DFT results

[PBEsol] SiC (Cm): length of lattice vector a = 10.81 Å, unit-cell edge length b = 2.903 Å, cell parameter along the c axis = 5.597 Å, mass density = 3.086 g/cm^3, mean NN distance = 1.722 Å, interaxial angle β in the conventional cell = 100.7 °; vs lab value: SiC (4H, P63mc): density = 3.2 g/cm³
[LDA] Bi2Te2S (R3m), nanosheet, thickness of 2 layers (remark: doubtful): electron affinity χ = 4.34 eV
[PBE] AgCuAu2Sn2 (Cmcm): length of lattice vector a = 13.54 Å, unit-cell edge length b = 5.940 Å, cell parameter along the c axis = 5.953 Å, mass density = 11.13 g/cm^3, mean NN distance = 2.764 Å, average distance d_avg from Cu to the 12 nearest atoms = 2.905 Å
[PBEsol] GeSi7 (R3), As_Si defect (site 1 of 3), -1.5% (0001) biaxial strain ({111} of the parent cubic lattice), 1 out of 28 replaced: substitution energy E_sub = 0.15 eV
[PBE] fcc Tc, Mo_Tc defect, site fraction 1/27: length of lattice vector a = 3.873 Å, average distance from the dopant site to its 12 nearest neighbors = 2.764 Å, change in average atomic volume = 0.397 %
[PET-MAD-S 1.6 (machine-learned potential)] (001)-oriented AlPO4 surface (P2_1), 13.5 Å slab: E_surf = 0.97 J/m²
[MACE-MPA-0 (machine-learned potential)] Mg5HgSTe2Se3 (Cm): average volume per atom = 29.4 Å^3/atom
[HSE06] GeSiO4 (Cmmm), Ag substituting for Si, under -1.5% of biaxial strain in the (001) plane ({001} on the underlying tetragonal axes), 1 in 8: computed width of the largest electronic gap close to EF = 2.796 eV, computed highest occupied to lowest unoccupied eigenvalue gap = 1.490 eV, net spin magnetic moment per cell = 1 μ_B, max. atomic spin moment ms = 0.328 μ_B
[PBEsol] AuSn2Sb2 (C2/c): length of lattice vector a = 12.00 Å, unit-cell edge length b = 6.421 Å, cell parameter along the c axis = 6.623 Å, mass density = 8.969 g/cm^3, mean NN distance = 2.844 Å, interaxial angle β in the conventional cell = 100.4 °
[PBE] LiMnAs (P4/nmm) (remark: not the ground state): density of states within about 0.2 eV of the Fermi energy = 0.626 states/eV per atom, electron spin polarization in an energy window around EF = -26.01 %, max. atomic spin moment ms = 1.730 μ_B; vs lab value: LiMnAs (tetragonal, antiferromagnetic, P4/nmm): ordered moment = 3.72 μB (for Mn, 1.6 K, neutron powder diffraction)
[HSE06@PBE] Al4Se3S (P3m1), Se_S^{×} defect, calculated in a cell of 32 atoms: computed width of the largest electronic gap close to EF = 1.823 eV, computed highest occupied to lowest unoccupied eigenvalue gap = 1.823 eV
[PBE] MgLa6In (Cm): computed electronic band gap = 0.00 eV